First-principles data

We ran MACE-MPA-0+D3(BJ) (machine-learned potential) on ZnIn2GeN4 (I-42m) and found that its heat of formation is -0.2 eV/atom.
When Na3VTe4 (R3m, rhombohedral) (P = 3 GPa) is calculated with DFT-PBEsol, the lattice parameter a is 10.59 angstrom, the length of lattice vector c is 6.483 angstrom, the D_calc is 4.990 g/cm3, the mean nearest-neighbour (NN) spacing is 2.715 angstrom, the minimum first-shell coordination distance d_min of V is 2.499 angstrom and the first-shell V bond distance (max.) is 2.500 angstrom.
We ran GFN1-xTB (tight binding) on AlB5N6 (P3m1) (-3.6% biaxial strain in the (10-10) plane, other dimensions held) and found that its E_strain is 48.42 meV atom⁻¹ and its direction-averaged in-plane stress σip (positive for tension) is -34.74 GPa.
We ran hybrid DFT (HSE06) on InFeIr2 (Fm-3m) (remark: doubtful: it includes the strain energy of another functional's geometry) and found that its heat of formation is -0.3 eV/atom.
When CH3N3O2S (P-1) is calculated with PET-MAD-S 1.6+D3(BJ) (machine-learned potential), the atomic volume is 11 A^3/atom. Experimentally, it has a volume of 11.45 Å³/atom (120 K, diffraction).
We ran MS0 on CoAu7Si2 (I4/mmm, tetragonal) (at the lattice parameters of CoPt7Si2) (remark: doubtful) and found that its N(E) within ~0.2 eV of EF is 0.359 states/eV per atom and its near-EF spin polarization is -13.41 %.
When MgZn2F6 (P-31m, trigonal) is calculated with DFT-PBEsol, the heat of formation is -2.7 eV/atom.
We ran HSE12+SOC on CaAuIn3 (I4mm, tetragonal) and found that its theoretical band gap Eg is 0.0 eV.
When MoCu2B4 (Immm, orthorhombic) (+0.75% [010] uniaxial strain) is calculated with DFT (r2SCAN), the N(E) within ~0.2 eV of EF is 0.539 states/eV per atom, the E_strain is 0.363 meV atom⁻¹ and the stress along the uniaxial loading direction (positive for tension) is 1.766 GPa.
We ran hybrid DFT (HSE06) on Cd4HgS4Te (Cm, monoclinic) (under biaxial strain of +1.6% in the (001) plane, other dimensions fixed) (remark: doubtful: two programs disagree under PBEsol) and found that its E_strain is 4.496 meV atom⁻¹.
We ran DFT (r2SCAN) on Nb3Si2 (P4/mbm, tetragonal) (P = 10 GPa) and found that its atomic volume is 15 A^3/atom.
When Sr6AlGaO2 (P4/mmm, tetragonal) (P4/mmm chemical order, 33% hetero-pairs) is calculated with hybrid DFT (HSE06) (remark: doubtful: it includes the strain energy of another functional's geometry), the energy per atom referenced to the Fm-3m atomic arrangement is -0.181 meV atom⁻¹.
When Cs2FeBrF6 (I4/mmm, tetragonal) (+2.4% [110] uniaxial strain) is calculated with MACE-MPA-0 (machine-learned potential), the E_strain is 1.113 meV atom⁻¹ and the stress along the uniaxial loading direction (positive for tension) is 0.692 GPa.
We ran hybrid DFT (HSE06) on CaPdAl6 (P4/mmm) and found that its theoretical band gap Eg is 0.0 eV.
When Ba7Al3O2 (Cmmm, orthorhombic) is calculated with DFT-PBEsol, the softest optical mode frequency at q = 0 (negative if unstable) is 22.80 cm-1.
When Nb6Si2BC (C2/m, monoclinic) is calculated with PET-OMat-S (machine-learned potential), the bulk modulus B is 206 GPa.
When RbVP2O8 (C2/m, monoclinic) is calculated with hybrid DFT (HSE06), the heat of formation is -2.4 eV/atom.
We ran DFT-PBEsol on Hf3Pt (Cmcm, orthorhombic) and found that its N(E) within ~0.2 eV of EF is 1.126 states/eV per atom.
We ran BEEF-vdW on Cu3AsS4 (P-43m) (-0.8% biaxial strain in the (001) plane) and found that its theoretical band gap Eg is 0.0 eV. In experiments on unstrained Cu3AsS4 (phase not stated), the band gap is 1.24 eV (298 K).
When SrSiCl6 (Fm-3m) (on the lattice of BaSiCl6) is calculated with GLLB-SC, the effective mass of electrons is 0.61 m0.
When Cr2NiAg (P4/mmm, tetragonal) is calculated with DFT-PBEsol, the bulk modulus B is 155 GPa.
We ran DFT-PBEsol on NbMoCo4 (F-43m) (on the lattice of MnNbCo4) and found that its N(E) within ~0.2 eV of EF is 1.776 states/eV per atom.
When Cs2NaNbOF5 (I4mm, tetragonal) is calculated with DFT (r2SCAN), the lattice parameter a is 6.312 angstrom, the length of lattice vector c is 8.730 angstrom, the D_calc is 4.705 g/cm3, the mean nearest-neighbour (NN) spacing is 2.262 angstrom, the minimum first-shell coordination distance d_min of O is 1.776 angstrom and the first-shell O bond distance (max.) is 1.776 angstrom.
We ran rev-vdW-DF2 on Au6BBi2 (Fm-3m, cubic) and found that its atomic volume is 19 A^3/atom.